Computed values

We ran PET-MAD-S 1.6+D3(BJ) (machine-learned potential) on Na2HI [P4/mmm] (remark: without LO-TO splitting) and found that its top optical phonon is 366 cm⁻¹. When Be2Cd3Se2Te3 [R3m] is calculated with SCAN, the calculated smallest direct gap is 0.924 eV. We ran r²SCAN+rVV10 on MoGeO2 [P3m1] and found that its reflectance at 589 nm is 77.66 %, its refractive index at 589 nm is 1.175, its extinction coefficient at 589 nm is 4.038, its refractive index at 193 nm is 2.061 and its extinction coefficient at 193 nm is 1.306. We ran PET-OMat-S (machine-learned potential) on Zr2PtPd3Si4 (zirconium platinum palladium silicide) [P-4m2] and found that its bulk modulus is 156 GPa. When RuCoCuAl intermetallic [P4mm] ([001]–[110] shear strain: +2.25%) is calculated with r2SCAN, the density of states within about 0.2 eV of the Fermi level is 0.737 states/eV per atom, the mean Fermi velocity is 3.234 10⁵ m/s, the spin polarisation near the Fermi level is -63.70 %, the largest spin moment on one atom is 1.358 μB, the energy relative to the unstrained cell is 2.787 meV/atom and the shear stress is 3.253 GPa. We ran LAK on spinel Ni3S4 (P = 8 GPa) and found that its density of states within about 0.4 eV of the Fermi level is 0.545 states/eV per atom. We ran PET-MAD-S 1.6 (machine-learned potential) on Hf4N3 (hafnium nitride) [C2/m] and found that its bulk modulus is 205 GPa. When antipolar orthorhombic ZrO2 is calculated with r2SCAN, the lattice constant a is 5.101 Å, the lattice constant b is 10.10 Å, the lattice constant c is 5.273 Å, the density is 6.027 g/cm³, the mean distance to the nearest neighbour is 2.088 Å and the shortest distance from O to its first shell of neighbours is 2.053 Å. In the lab, it shows a = 10.086, b = 5.261, c = 5.091 Å (powder, time-of-flight neutron diffraction, on the paper's own axes). In the lab, ZrO2 (phase not stated) shows a density of 5.75 g/cm³ (ceramic, listed as bulk density). When C4H6Cl10Si4 [P-1] is calculated with MGGAC, the calculated smallest direct gap is 6.571 eV. When MnFePtNi intermetallic [Pmmm] (+1.5% equibiaxial strain in (001)) is calculated with r2SCAN, the density of states within about 0.4 eV of the Fermi level is 0.627 states/eV per atom and the largest spin moment on one atom is 3.690 μB. When In3SiSn4 [Cmmm] is calculated with MS2 (remark: doubtful: the k-mesh, or the interpolation on it, may be too coarse), the density of states within about 0.2 eV of the Fermi level is 0.438 states/eV per atom. When IrRu8 intermetallic [I4/mmm] is calculated with PBEsol, the density of states within about 0.2 eV of the Fermi level is 1.028 states/eV per atom.